First-principles data

When Y4CNS2 [P2/m] is calculated with DFT (LDA), the electronic DOS in a window of about ±0.2 eV centered on the Fermi energy is 0.222 states/eV per atom.

We ran DFT (r2SCAN) on BaSrCrSnO6 [F-43m] (+1.5% biaxial strain in the (001) plane) and found that its electronic DOS in a window of about ±0.2 eV centered on the Fermi energy is 0.429 states/eV per atom, its spin polarization around the Fermi energy is 100 %, its largest single-site spin moment (m_max) is 2.108 Bohr magnetons, its strain energy Es is 4.112 meV atom⁻¹ and its average of the two in-plane principal stresses (tension taken as positive) is 3.977 GPa.

When Ca2Pd4As3Sb [P-4m2, no. 115] (on the lattice of Ba2Pd4As3Sb) is calculated with WC, the electronic DOS in a window of about ±0.2 eV centered on the Fermi energy is 0.514 states/eV per atom.

When TiCo5 intermetallic [F-43m, no. 216] (on the lattice of HfCo5) is calculated with DFT (r2SCAN) (remark: doubtful), the electronic DOS in a window of about ±0.2 eV centered on the Fermi energy is 1.121 states/eV per atom, the spin polarization around the Fermi energy is -53.99 %, the G_Hill is 62.53 GPa, the VRH-averaged elastic modulus E is 163.0 GPa, the elastic constant C11 is 185.4 GPa and the elastic constant C12 is 114.5 GPa.

When MoCo2NiSi5 [Cm] is calculated with DFT (r2SCAN), the electronic DOS in a window of about ±0.2 eV centered on the Fermi energy is 0.089 states/eV per atom.

We ran DFT-PBEsol on Hg4GeSTe4 [I4mm] and found that its electronic DOS in a window of about ±0.2 eV centered on the Fermi energy is 0.370 states/eV per atom.

We ran DFT (r2SCAN) on WRh2Co intermetallic [Cmcm, no. 63] and found that its electronic DOS in a window of about ±0.2 eV centered on the Fermi energy is 0.841 states/eV per atom.

When a 2D sheet of ReMoS4 (rhenium molybdenum sulfide) is calculated with DFT-PBEsol, the electronic DOS in a window of about ±0.2 eV centered on the Fermi energy is 0.503 states/eV per atom.

We ran DFT (r2SCAN) on TiCo intermetallic [Pm-3m, no. 221] and found that its electronic DOS in a window of about ±0.2 eV centered on the Fermi energy is 0.584 states/eV per atom, its Fermi velocity averaged over the Fermi surface is 4.312 10⁵ m/s, its spin polarization around the Fermi energy is 68.14 % and its largest single-site spin moment (m_max) is 1.400 Bohr magnetons.

When Fe6PtPd [Fm-3m] (+1.5% uniaxial strain along [001]) is calculated with WC, the electronic DOS in a window of about ±0.2 eV centered on the Fermi energy is 1.049 states/eV per atom, the spin polarization around the Fermi energy is -67.20 %, the largest single-site spin moment (m_max) is 2.702 Bohr magnetons, the strain energy Es is 0.506 meV atom⁻¹ and the uniaxial stress (+ tensile, − compressive) is 0.878 GPa.

We ran DFT-PBEsol on Ti2Ag3 intermetallic [Cmcm, no. 63] and found that its electronic DOS in a window of about ±0.2 eV centered on the Fermi energy is 0.675 states/eV per atom, its spin polarization around the Fermi energy is 16.12 %, its largest single-site spin moment (m_max) is 0.732 Bohr magnetons and its ΔE (vs. I4/mmm phase) is -41.39 meV atom⁻¹.

We ran HISS on Ta4Ni intermetallic [I4/m, no. 87] and found that its electronic DOS in a window of about ±0.2 eV centered on the Fermi energy is 0.791 states/eV per atom.

When W2GeSn3 [Cm, no. 8] is calculated with TPSS, the electronic DOS in a window of about ±0.2 eV centered on the Fermi energy is 0.279 states/eV per atom.

We ran SCAN on Mg2Ti4CN [P-3m1, no. 164] (-1% uniaxial strain along [0001]) and found that its electronic DOS in a window of about ±0.2 eV centered on the Fermi energy is 0.613 states/eV per atom.

We ran optB88-vdW on rutile WO2 [P42/mnm] (at 3 GPa) and found that its electronic DOS in a window of about ±0.2 eV centered on the Fermi energy is 0.313 states/eV per atom.

When Pt7Al intermetallic [Fm-3m, no. 225] (+3% uniaxial strain along [111]) is calculated with DFT-PBEsol (remark: doubtful: the average over energy may be far from the value at the Fermi level itself, and can even change the other way), the electronic DOS in a window of about ±0.2 eV centered on the Fermi energy is 1.069 states/eV per atom.

When Pt7Cu intermetallic [Fm-3m, no. 225] (+3% biaxial strain in the (001) plane) is calculated with DFT (LDA), the electronic DOS in a window of about ±0.2 eV centered on the Fermi energy is 1.317 states/eV per atom.

When BaPb3 intermetallic [Pm-3m, no. 221] is calculated with DFT (LDA) (remark: doubtful), the electronic DOS in a window of about ±0.2 eV centered on the Fermi energy is 0.279 states/eV per atom and the Fermi velocity averaged over the Fermi surface is 4.848 10⁵ m/s.

We ran optB88-vdW on Mn2CrGeS6 [R3] (+1.5% uniaxial strain along [0001]) and found that its electronic DOS in a window of about ±0.2 eV centered on the Fermi energy is 0.476 states/eV per atom, its spin polarization around the Fermi energy is -89.05 % and its largest single-site spin moment (m_max) is 2.561 Bohr magnetons.

When Cu2Ge3Se5 [R-3m, no. 166] is calculated with optB88-vdW, the electronic DOS in a window of about ±0.2 eV centered on the Fermi energy is 0.302 states/eV per atom.

We ran DFT (r2SCAN) on Mn4Co5 intermetallic [I4/mmm, no. 139] (+2.4% uniaxial strain along [100]) and found that its electronic DOS in a window of about ±0.2 eV centered on the Fermi energy is 0.413 states/eV per atom, its spin polarization around the Fermi energy is -23.13 %, its largest single-site spin moment (m_max) is 3.528 Bohr magnetons, its strain energy Es is 2.839 meV atom⁻¹ and its uniaxial stress (+ tensile, − compressive) is 3.050 GPa.

We ran DFT (r2SCAN) on PtNi7 intermetallic [P-6m2, no. 187] and found that its electronic DOS in a window of about ±0.2 eV centered on the Fermi energy is 1.415 states/eV per atom, its spin polarization around the Fermi energy is -78.70 % and its largest single-site spin moment (m_max) is 0.822 Bohr magnetons.

We ran DFT-PBEsol on HfTi2Ga4 intermetallic [Immm, no. 71] and found that its electronic DOS in a window of about ±0.2 eV centered on the Fermi energy is 0.461 states/eV per atom.

When Mn3Si (trimanganese silicide) [P63/mmc, no. 194] is calculated with SCAN+rVV10 (remark: not the ground state), the electronic DOS in a window of about ±0.2 eV centered on the Fermi energy is 0.616 states/eV per atom, the spin polarization around the Fermi energy is -35.51 % and the largest single-site spin moment (m_max) is 1.716 Bohr magnetons. As measured, Mn3Si (Fm-3m) has an ordered moment of 1.72 μB (single crystal, for Mn, single-crystal neutron diffraction).

We ran hybrid DFT (HSE06) on Ca3YPt4 intermetallic [I4/mmm, no. 139] (+1.5% uniaxial strain along [001]) and found that its electronic DOS in a window of about ±0.2 eV centered on the Fermi energy is 0.267 states/eV per atom, its strain energy Es is 1.195 meV atom⁻¹ and its uniaxial stress (+ tensile, − compressive) is 1.284 GPa.

When gamma-Nb4N3 [I4/mmm] is calculated with optB88-vdW, the electronic DOS in a window of about ±0.2 eV centered on the Fermi energy is 0.405 states/eV per atom.

When Ca4Mn3Zn [Pmm2] (at 4.5 GPa) is calculated with BEEF-vdW, the electronic DOS in a window of about ±0.2 eV centered on the Fermi energy is 0.923 states/eV per atom, the spin polarization around the Fermi energy is -43.32 % and the largest single-site spin moment (m_max) is 3.625 Bohr magnetons.

When Ba2IrPtSe6 [Fm-3m] (at 2 GPa) is calculated with MS0, the electronic DOS in a window of about ±0.2 eV centered on the Fermi energy is 1.097 states/eV per atom.

We ran hybrid DFT (HSE06) on HfPdAg intermetallic [I4mm, no. 107] (-1% uniaxial strain along [110]) and found that its electronic DOS in a window of about ±0.2 eV centered on the Fermi energy is 0.257 states/eV per atom and its Fermi velocity averaged over the Fermi surface is 7.261 10⁵ m/s.

When MnFe5Pd2 [Pmmm] (-2% biaxial strain in the (001) plane) is calculated with DFT (r2SCAN), the electronic DOS in a window of about ±0.2 eV centered on the Fermi energy is 0.691 states/eV per atom, the spin polarization around the Fermi energy is -61.90 %, the largest single-site spin moment (m_max) is 3.843 Bohr magnetons, the strain energy Es is 3.383 meV atom⁻¹ and the average of the two in-plane principal stresses (tension taken as positive) is -1.459 GPa.

We ran DFT-PBEsol on CrCu2Pd intermetallic [Fm-3m, no. 225] (remark: not the ground state) and found that its electronic DOS in a window of about ±0.2 eV centered on the Fermi energy is 1.002 states/eV per atom, its Fermi velocity averaged over the Fermi surface is 2.653 10⁵ m/s, its spin polarization around the Fermi energy is 51.11 %, its elastic constant C11 is 147.9 GPa, its elastic constant C12 is 157.8 GPa and its elastic constant C44 is 106.9 GPa.

When PtLi7 [Fm-3m] is calculated with DFT (r2SCAN) (remark: doubtful: the k-mesh, or the interpolation on it, may be too coarse), the electronic DOS in a window of about ±0.2 eV centered on the Fermi energy is 0.324 states/eV per atom.